DFT results

PET-MAD-S 1.6+D3(BJ) (machine-learned potential) predicts that LiGaAsCl (space group I2_12_12_1) (+1% biaxial strain in the (010) plane) has an atomic volume of 22 A^3/atom. PBEsol gives baddeleyite-type TiO2 (+0.8% biaxial strain in the (001) plane) an atomic volume of 10 A^3/atom. When unstrained TiO2 (P21/c) is measured, the volume is 8.68 Å³/atom (diffraction). PBE+U predicts that NiTl2O4 (space group Pnma) has an atomic volume of 15 A^3/atom. LDA gives Al3PSb2 (space group I-4m2) an atomic volume of 26 A^3/atom. PBE+D3(BJ) predicts that Ga4TeSe2S (space group P3m1) (P3m1 order with 25% unlike pairs) has an atomic volume of 25 A^3/atom. PBE predicts that Y6Co2Ga (space group Immm) has an atomic volume of 24 A^3/atom. PBE gives TiIr2NiSi4 (space group Pm) an atomic volume of 14 A^3/atom. optB86b-vdW predicts that HfZrSi2 (space group P21/m) (+1% biaxial strain in the (001) plane) has an atomic volume of 17 A^3/atom. PBEsol+D3(BJ) gives Bi-I an atomic volume of 33 A^3/atom. Experiment gives it a volume of 35.38 Å³/atom (diffraction). PBEsol predicts that Mn2NiCdSb2 (space group R3m) has an atomic volume of 20 A^3/atom. PBE gives LaPd2As2 (space group I4/mmm) (+1% biaxial strain in the (001) plane) an atomic volume of 20 A^3/atom. PBE gives ScIn2AlO6 (space group Cm) an atomic volume of 12 A^3/atom. PBEsol predicts that FePO3 (space group R3m) has an atomic volume of 13 A^3/atom. PBE+D3(BJ) predicts that NbWTi2Se8 (space group P3m1) (at 6 GPa) has an atomic volume of 19 A^3/atom. RPBE predicts that marcasite-type RuAs2 (space group Pnnm) has an atomic volume of 17 A^3/atom. Experiment gives RuAs2 (Pnnm) a volume of 16.61 Å³/atom (diffraction). r²SCAN predicts that In2PAs (space group P3m1) has an atomic volume of 27 A^3/atom. MACE-MPA-0 (machine-learned potential) predicts that ScRh5 (space group P6/mmm) has an atomic volume of 17 A^3/atom. PBE predicts that IrNiCu (space group P3m1) has an atomic volume of 13 A^3/atom. PBE+D4 predicts that chalcopyrite CuInSe2 (space group I-42d) (+1.6% uniaxial strain along [110]) has an atomic volume of 25 A^3/atom. When unstrained CuInSe2 (I-42d) is measured, the volume is 24.24 Å³/atom (diffraction). PET-MAD-S 1.6 (machine-learned potential) predicts that NaCl-type CuBr has an atomic volume of 19 A^3/atom. In experiments on CuBr (F-43m), the volume is 23.03 Å³/atom (diffraction). SevenNet-0 (machine-learned potential) gives HfGeO4 (space group Cmmm) (-1% biaxial strain in the (001) plane) an atomic volume of 11 A^3/atom. In the lab, unstrained HfGeO4 (I41/a) shows a volume of 10.34 Å³/atom (diffraction). PET-OMAD-S (machine-learned potential) predicts that Ta2MoS8 (space group Cmmm) has an atomic volume of 25 A^3/atom. PBEsol gives GaAlN2 (space group P3m1) (-2% biaxial strain in the (0001) plane) an atomic volume of 11 A^3/atom. PBEsol gives Sn2GeSeTe2 (space group P3m1) an atomic volume of 28 A^3/atom. PW91 predicts that PtCo2Ni (space group P3m1) (-2.4% uniaxial strain along [1-100]) has an atomic volume of 12 A^3/atom. PBE gives Ti3Fe3B (space group Fd-3m) an atomic volume of 13 A^3/atom. PET-MAD-S 1.6 (machine-learned potential) predicts that MgCdHgS3 (space group P3m1) has an atomic volume of 25 A^3/atom. GFN1-xTB (tight binding) predicts that SiC (space group P3m1) (+1.5% biaxial strain in the (0001) plane) has an atomic volume of 12 A^3/atom. When unstrained SiC (R3m) is measured, the volume is 10.34 Å³/atom (diffraction). PET-OMAD-S (machine-learned potential) predicts that In3Al2NP4 (space group R3m) has an atomic volume of 21 A^3/atom. PBEsol gives CoPd3 (space group P63/mmc) (at 4 GPa) an atomic volume of 13 A^3/atom. PET-MAD-S 1.6 (machine-learned potential) predicts that B1 LaS has an atomic volume of 26 A^3/atom. Experimentally, it has a volume of 25.08 Å³/atom (diffraction). PBEsol gives CdGeAs4O2 (space group P-6m2) an atomic volume of 17 A^3/atom.